Compound & Space group & Method & Remark & Bulk modulus B$_{0}$ [GPa] & observed \\
\hline
Cr$_{2}$AlC MAX phase & - & r²SCAN+D4 & - & 171 & bulk modulus 138 GPa (polycrystal, ultrasonic speeds of sound) \\
A15 V$_{3}$Si & - & revPBE & - & 189 & bulk modulus 177 GPa \\
Ni31Si12 & P321 & r²SCANh & - & 229 & - \\
Mn2Al3Si3O11(OH)3 & P21/m & B3LYP & - & 130 & - \\
BaMn2P2 & I4/mmm & revPBE & - & 50 & - \\
AlB2-type MgB$_{2}$ & P6/mmm & B3LYP & - & 148 & bulk modulus 143.9 GPa (ceramic, resonant ultrasound spectroscopy) \\
orthorhombic CaZrO$_{3}$ & Pnma & RPBE & - & 140 & bulk modulus 154 GPa (GdFeO3-type perovskite, isothermal, from high-pressure compression) \\
rock-salt NaBr & Fm-3m & rev-vdW-DF2 & - & 22 & bulk modulus 19.9 GPa (NaCl structure, 298 K, adiabatic) \\
NASICON-type RbTi$_{2}$(PO$_{4}$)$_{3}$ & - & r²SCAN, Reuss's bound, as under hydrostatic pressure & - & 123 & bulk modulus 104 GPa (R-3c, single crystal, high-pressure single-crystal XRD) \\
half-Heusler ZrCoSb & F-43m & PBE0 & - & 155 & bulk modulus 135 GPa \\
wurtzite BeO & - & r²SCANh & - & 230 & bulk modulus 220.1 GPa (wurtzite) \\
hexagonal HfB$_{2}$ & - & HSE06 & - & 262 & bulk modulus 210 GPa (298 K, derived from measured Young's and shear moduli; common value for TiB2, ZrB2 and HfB2) \\
wulfenite (PbMoO4) & I41/a & revPBE+D3 & D3 may have made this false & 47 & bulk modulus 72.29 GPa (298 K, adiabatic, Hill average from single-crystal elastic constants, ultrasonic pulse) \\
fluorite-type SrCl$_{2}$ & Fm$\bar{3}$m & rVV10 & - & 39 & bulk modulus 33.5 GPa (fluorite, single crystal, 300 K, adiabatic, Hill average from single-crystal elastic constants, ultrasonic pulse) \\
Pd & Fm-3m & vdW-DF2 & - & 118 & bulk modulus 195 GPa \\
inyoite (CaB$_{3}$O$_{3}$(OH)$_{5}$·4H$_{2}$O) & - & r²SCAN+D4 & - & 33 & - \\